tetragonal TeI4F2 [I4/mmm, tetragonal]
functional: rev-vdW-DF2
volume: 34.1 Å³/atom

orthorhombic La5ThAl2 [Amm2, orthorhombic]
functional: r2SCAN
formation energy: -0.21 eV/atom

wurtzite BeS
functional: a calculation of effective masses (r2SCAN on HSE06's structure, without spin-orbit coupling)
mean hole mass: 0.97 mₑ
density-of-states mass of the electrons: 0.68 mₑ
electron mass in the lightest direction: 0.30 mₑ
electron mass in the heaviest direction: 0.51 mₑ
electrons' distance to the next band at their edge: 5.00 eV
density-of-states mass of the holes: 1.57 mₑ

NbPt2 [Immm], wavelength: 633, thickness: 10
functional: r2SCAN, from the optical spectrum
plasma energy of the free electrons: 6.35 eV

cubic LiVRhGa [F-43m, cubic]
functional: HSE06
computed least direct gap: 1.05 eV

hexagonal LuRh6Ge4 [P-6m2, hexagonal]
functional: r2SCAN
volume: 15.2 Å³/atom

fluorite-type NbH2 [Fm-3m, cubic]
functional: r2SCAN
formation energy: -0.27 eV/atom

Li2AlSi [F-43m]
functional: r2SCAN
formation energy: -0.05 eV/atom

tetragonal YAg2 [I4/mmm, tetragonal]
functional: r2SCAN+rVV10, from the Fermi surface
mean plasma frequency: 4.63 eV

Lu2Ge2O7 [P41212]
functional: r2SCAN
density: 7.29 g/cm³
energy above competing phases: 18 meV/atom
cohesive energy: 6.12 eV/atom

LiMgPdAl [P4/nmm]
functional: r2SCAN
formation energy: -0.57 eV/atom

BaCaTe2 [R-3m]
functional: G0W0 with spin-orbit coupling
computed band gap: 2.70 eV

tetragonal AgGaSiSe4 [I-4, tetragonal]
functional: r2SCAN
largest longitudinal piezoelectric stress coefficient: 0.18 C/m²
largest longitudinal piezoelectric strain coefficient: 3.8 pC/N
largest longitudinal piezoelectric voltage coefficient: 45.8 mV m/N
largest piezoelectric shear coefficient: 7.6 pC/N
hydrostatic piezoelectric coefficient: 0.0 pC/N
largest coupling of a longitudinal thickness vibration: 0.6 %

SrGaSiH [P-3m1]
functional: r2SCAN+D3
net magnetic moment: 0.00 μB/atom

trigonal CaIn5N2 [P-3m1, trigonal]
functional: r2SCAN+rVV10
spin polarisation of the current, negative for the minority spin: 0.0 %
root-mean-square Fermi velocity: 11.05 10⁵ m/s
lowest plasma frequency of any direction: 1.21 eV
resistivity times mean free path: 31.2 10⁻¹⁶ Ω m²
resistivity times mean free path, along the best axis: 21.9 10⁻¹⁶ Ω m²
resistivity times mean free path, along the worst axis: 219.6 10⁻¹⁶ Ω m²

tetragonal Cr3NiH4 [P4/mmm, tetragonal]
functional: r2SCAN
volume: 7.8 Å³/atom

tetragonal CsOCN [P4mm, tetragonal]
functional: HSE06
computed least direct gap: 5.68 eV

monoclinic NaVWO6 [Cc, monoclinic]
functional: at 0 K, r2SCAN
largest clamped Pockels coefficient r: 23.10 pm/V
clamped n³r in the best direction: 230.5 pm/V
largest clamped n³r over the permittivity along the field: 8.87 pm/V

trigonal KAcPo2 [P-3m1, trigonal]
functional: a fit to the RPA's screening (on r2SCAN's bands)
inverse range of the screening: 1.11 Å⁻¹

tellurite (TeO2)
functional: r2SCAN
hole mass in the heaviest direction: 2.71 mₑ
holes' distance to the next band at their edge: 0.26 eV
electrons' least distance to the next band, among the states near their edge: 0.45 eV
holes' least distance to the next band, among the states near their edge: 0.00 eV
distance from the electrons' edge to the other spin's: 0.00 eV
distance from the holes' edge to the other spin's: 0.00 eV

Mg2NF [Pmma]
functional: r2SCAN
volume: 12.2 Å³/atom
experiment: Mg2NF (I41/amd): volume 11.00 Å³/atom (diffraction)

YScS2 [R-3m]
functional: isotropic Eliashberg theory in r2SCAN
superconducting temperature by isotropic Eliashberg theory: 5.9 K

SrSnS2 [Pm]
functional: r2SCAN+rVV10
density-of-states mass of the electrons: 0.39 mₑ
electron mass in the lightest direction: 0.16 mₑ
electron mass in the heaviest direction: 0.46 mₑ
electrons' distance to the next band at their edge: 1.34 eV
density-of-states mass of the holes: 0.43 mₑ
hole mass in the lightest direction: 0.15 mₑ

trigonal Pt2GaAl2 [P-3m1, trigonal]
functional: PBEsol
phonon-limited resistivity at 300 K along the best direction: 6.46 μΩ cm
ratio of the highest to the lowest resistivity by direction: 2.21
phonon-limited resistivity at 77 K by Ziman's formula: 1.31 μΩ cm
rise of the phonon-limited resistivity with temperature at 300 K: 0.366 % per K
Drude lifetime of the electrons at 300 K: 20.7 fs
plasma energy in PBEsol: 5.47 eV

Nb2NClF6 [Pma2]
functional: r2SCAN
electronic permittivity by r2SCAN: 3.42

Cs2Pb2Te3 [R32]
functional: r2SCAN
density: 4.44 g/cm³
energy above competing phases: 141 meV/atom
cohesive energy: 2.68 eV/atom

orthorhombic NaCdSb [Pnma, orthorhombic]
functional: r2SCAN
hole mass in the heaviest direction: 0.76 mₑ
density-of-states mass of the holes: 0.90 mₑ
holes' distance to the next band at their edge: 0.03 eV
holes' least distance to the next band, among the states near their edge: 0.01 eV
contrast between the electrons' and the holes' directions: 22.3
mean mass of the heavier carrier: 0.52 mₑ

K3Rh(OH)6 [R-3c]
functional: r2SCAN+rVV10
volume: 11.0 Å³/atom

MnRuP [P-62m]
functional: PBE
largest atomic moment: 3.19 μB
magnetisation: 0.00 T
size of the spin polarisation at Fermi level: 0.0 %
lead of parallel spins over the best other order: -47 meV per magnetic atom

orthorhombic ZnSeO3 [Pnma, orthorhombic]
functional: HSE06
computed band gap: 5.20 eV

HgGaBSe4 [I-4], gap: G0W0, wavelength: 589, thickness: 500
functional: r2SCAN+rVV10 with independent particles and G0W0's gap, at long wavelengths
long-wave refractive index by independent particles: 2.69
long-wave birefringence by independent particles: 0.029

K4Al3Si3O12Cl [P-43n]
functional: r2SCAN
density: 2.28 g/cm³
energy above competing phases: 3 meV/atom
cohesive energy: 5.72 eV/atom